Computed values

Compound	Symmetry	Functional	Atomic volume [Å^3/atom]	observed
Mg4Pd7Bi	P4/nmm	PBEsol	16.7	-
NaGa3Te5	P2_13	r²SCAN+rVV10	30.0	NaGa3Te5 (R32): volume 30.28 Å³/atom (diffraction)
MgMnO3	R-3	HSE06	9.6	-
In2Se3	Cmc21	r2SCAN	28.4	In2Se3 (R-3m): volume 27.85 Å³/atom (diffraction)
In2Ti2O7	C2/m	r2SCAN	13.7	-
LaBiO3	R-3m	r²SCAN+U	18.3	-
Bi2O2Te	P-3m1	HSE06	20.9	-
RhPb2	I4/mcm	r2SCAN	22.1	volume 21.64 Å³/atom (diffraction)
Ca2WTeO8	P2	r2SCAN	13.0	-
ordered Sn0.75Ge0.25O2	Immm	HSE06	11.3	-
CuZn2AlTe4	I-42m	r²SCAN+rVV10	27.6	-
LaVO4	I41/a	r²SCAN+rVV10	13.3	LaVO4 (P21/c): volume 13.91 Å³/atom (diffraction)
SmRu2Ge2	I4/mmm	r2SCAN	18.0	volume 17.76 Å³/atom (diffraction)
La11TcTe11S6I	Cm	r²SCANh	32.6	-
Tl2S3	R-3m	r²SCAN+rVV10	23.2	-
Lu2SeS2	Immm	r²SCAN+rVV10	25.2	-
PbGa15RhSn7O40	P1	r²SCANh	12.0	-
Ga3Se2S	Cmcm	r²SCAN+rVV10	23.6	-
K7AsS2	P6_3/mmc	HSE06+D3	33.0	-
Ti3Se4Br2	C2/m	PBEsol	22.0	-
K8H3O	R-3m	r²SCAN+rVV10	34.6	-
NiPdSi	P4/nmm	r2SCAN	13.7	-
Cs5BiWO3	Cmc2_1	r²SCAN+rVV10	41.6	-
K2TaNbO6	Pm	r2SCAN	12.8	-